## AlCrMo (I4mm, #107)
LAK results
mean density of states in a window of roughly ±0.4 eV centred on EF: 0.666 states/eV per atom

## CdSe₂Zn (11-20) surface (P3m1, #156), 8.2 Å thick film
PBEsol+D3(BJ) results
electron affinity χ: 4.1 eV

## CdNa₂Pb (110) surface (F-43m, #216), 8.0 Å thick film
r2SCAN results
mean density of states in a window of roughly ±0.2 eV centred on EF: 0.398 states/eV per atom

## LuTe (P63/mmc)
PBE results
mean density of states in a window of roughly ±0.4 eV centred on EF: 0.685 states/eV per atom

## 3C-Ag (110) surface, 5.7 Å thick film
PBE results
D(EF): 0.309 states/eV per atom

## In₂N₄ScY (010) surface (Cm, #8), 5.0 Å thick film
PBEsol results
work function φ: 4.1 eV

## CuS₂Zn (P-4m2, #115), In atom occupying a Zn lattice site (In_{Zn}), 12.5% In substitution
PBE results
length of lattice vector a: 3.770 angstrom
unit-cell edge length c: 5.450 angstrom
average bond length at the dopant site (4 nearest neighbors): 2.484 angstrom
volume change per atom: 1.803 %

## TiGeO4 (Cmmm), (010) surface, 12.9 Å film
r2SCAN+rVV10 results
remark: doubtful: it includes the strain energy of another functional's geometry
specific surface energy: 1.3 J/m²

## C16 NiZr₂ (101) surface (I4/mcm, #140), 6.1 Å thick film
PBE results
average nearest-neighbor distance: 2.618 angstrom
vertical distance between the film's topmost and bottommost nuclei: 4.555 angstrom
smallest interatomic separation: 2.561 angstrom

## AlGeNa₃Se (Cc, #9), neutral Al vacancy defect (Vac_{Al}), 24 atoms per supercell
PBEsol results
average outward displacement of the defect's nearest neighbors: -0.094 angstrom
largest atomic shift in the host crystal: 1.018 angstrom

## NaCl-type AsSn, Ge atom occupying an As lattice site (Ge_{As}), 1/16 substitution
PBE results
length of lattice vector a: 5.806 angstrom
average bond length at the dopant site (6 nearest neighbors): 2.897 angstrom
volume change per atom: -0.105 %

## GeN₈Si₅ (Pm, #6), neutral interstitial Ar atom (Arᵢ), 28-atom supercell, elemental reference states
r2SCAN results
defect formation enthalpy ΔHf: 3.3 eV

## ε-Cu₃Sn (100) surface (Pmmn, #59), 6.4 Å thick film
PBE results
work function φ: 4.5 eV

## rock-salt ZrN (Fm-3m), neutral Zr vacancy, 32-atom cell, Zr-rich
PBE results
defect formation enthalpy ΔHf: 3.0 eV

## antifluorite Mg₂Si
PBE results
shear modulus (VRH average): 45.92 GPa
modulus of elasticity (Hill average): 107.7 GPa
elastic tensor component C11: 117.0 GPa
elastic tensor component C12: 23.62 GPa
elastic tensor component C44: 45.40 GPa
Poisson's ratio from the Hill-averaged bulk and shear moduli: 0.172
experiment: shear modulus 47.6 GPa (Voigt average from measured stiffnesses), Young's modulus 120 GPa (antifluorite), C11 121 GPa, C12 22 GPa, C44 46.4 GPa (sound velocities), Poisson's ratio 0.18

## TeZn (110) surface (F-43m, #216), 10.9 Å thick film
PBE results
ionization energy: 5.2 eV
experiment: ionisation energy 5.76 eV ((110) face)